Computed values

PBE gives Ruddlesden–Popper K2La2Ti3O10 an atomic volume of 13.5 Å³ per atom.
PET-OMat-S (machine-learned potential) gives rhombohedral ordered Nb0.5Ta0.5 in R-3m, #166 an atomic volume of 18.8 Å³ per atom.
PET-OMat-S (machine-learned potential) gives orthorhombic La2InAl2Sb in Imm2, #44 (under biaxial strain of -1% in the (001) plane) an atomic volume of 26.9 Å³ per atom.
SevenNet-l3i5+D3(BJ) (machine-learned potential) gives enargite-type copper(I) tetrathiophosphate an atomic volume of 16.7 Å³ per atom. In the lab, it shows a volume of 17.52 Å³/atom (diffraction).
PET-OMat-S (machine-learned potential) predicts that monoclinic ordered Zr0.25Ti1.75N in Cm, #8 (under biaxial strain of +2% in the (001) plane) has an atomic volume of 13.2 Å³ per atom.
PBEsol gives tetragonal MnFePtCo in P4mm, #99 (under biaxial strain of -1.2% in the (100) plane) (remark: doubtful) an atomic volume of 12.3 Å³ per atom.
PBE gives trigonal HfZr2O6 in P-3m1, #164 an atomic volume of 11.1 Å³ per atom.
PET-MAD-S 1.6+D3(BJ) (machine-learned potential) predicts that cubic barium titanium oxide (uniaxial strain ∥ [001]: -1%) has an atomic volume of 12.6 Å³ per atom. As measured, unstrained BaTiO3 (Pm-3m) has a volume of 13.61 Å³/atom (diffraction).
GFN1-xTB (tight binding) predicts that monoclinic WMo3S6Se2 in Cm, #8 (at 6 gigapascals) has an atomic volume of 16.5 Å³ per atom.
PET-OMat-S (machine-learned potential) predicts that Ag2Ga in P-62m (-0.5% biaxial strain in the (0001) plane) has an atomic volume of 17.2 Å³ per atom.
PBE gives perovskite caesium cadmium fluoride an atomic volume of 18.9 Å³ per atom.
GFN1-xTB (tight binding) gives orthorhombic SnSi5 in Imm2, #44 (at 2 gigapascals) an atomic volume of 22.7 Å³ per atom.
PET-MAD-S 1.6 (machine-learned potential) predicts that monoclinic SnGe5 in C2/m, #12 (under biaxial strain of -0.5% in the (001) plane) has an atomic volume of 24.8 Å³ per atom.
PBE+D3(BJ) gives HgZnS2 in P63mc (+2.25% uniaxial strain along [1-100]) an atomic volume of 22.4 Å³ per atom.
spline MEAM (force field) predicts that bcc molybdenum (at 6 gigapascals) has an atomic volume of 15.5 Å³ per atom. Experiment gives Mo (Im-3m) at ambient pressure a volume of 15.58 Å³/atom (diffraction).
MACE-MPA-0 (machine-learned potential) gives MgCl2 in P42/mnm an atomic volume of 22.5 Å³ per atom. Experiment gives MgCl2 (P-3m1) a volume of 22.68 Å³/atom (diffraction).
MACE-MPA-0+D3(BJ) (machine-learned potential) gives tetragonal ScAgOSe in I4_1md, #109 an atomic volume of 17.2 Å³ per atom.
PET-OMAD-S (machine-learned potential) gives Mg2STe in P3m1 an atomic volume of 27.5 Å³ per atom.
rev-vdW-DF2 predicts that tetragonal ordered FeS0.5Se0.5 in P4mm, #99 has an atomic volume of 17.0 Å³ per atom.
rVV10 gives tetragonal CdSnO2 in P4/nmm, #129 (at 2 gigapascals) an atomic volume of 16.2 Å³ per atom.
LDA gives orthorhombic ordered W0.5Mo0.5 in Cmmm, #65 (under biaxial strain of +1.6% in the (100) plane) an atomic volume of 15.5 Å³ per atom.
r2SCAN predicts that A-type lanthanum(III) oxide has an atomic volume of 16.4 Å³ per atom. Experimentally, La2O3 (Ia-3) has a volume of 18.62 Å³/atom (diffraction).
PBE gives rhombohedral Ca2MgZn3O6 in R3, #146 an atomic volume of 14.0 Å³ per atom.
PET-OMat-S (machine-learned potential) predicts that rhombohedral ordered HgS0.2Te0.8 in R3m, #160 has an atomic volume of 34.9 Å³ per atom.
GFN1-xTB (tight binding) predicts that monoclinic GeSi2N4 in Cc, #9 (under biaxial strain of +2% in the (001) plane) has an atomic volume of 11.1 Å³ per atom.
PBE predicts that PbGeSiN4 in Pm has an atomic volume of 13.7 Å³ per atom.
GFN1-xTB (tight binding) predicts that orthorhombic W3MoS6Se2 in Imm2, #44 (under biaxial strain of -2% in the (010) plane) has an atomic volume of 17.0 Å³ per atom.
r2SCAN gives CaSrSn2O6 in Fm-3m an atomic volume of 13.2 Å³ per atom.
EAM (force field) predicts that fcc titanium has an atomic volume of 17.9 Å³ per atom. As measured, Ti (P63/mmc) has a volume of 17.66 Å³/atom (diffraction).
PBE predicts that hexagonal LaH3O3 in P6_3, #173 (remark: doubtful) has an atomic volume of 10.5 Å³ per atom.
PBEsol gives monoclinic TaW in P2/m, #10 (uniaxial strain ∥ [100]: -0.5%) an atomic volume of 16.5 Å³ per atom.
MACE-MPA-0+D3(BJ) (machine-learned potential) predicts that alpha-trisilicon tetranitride has an atomic volume of 10.5 Å³ per atom. When it is measured, the volume is 10.49 Å³/atom (diffraction).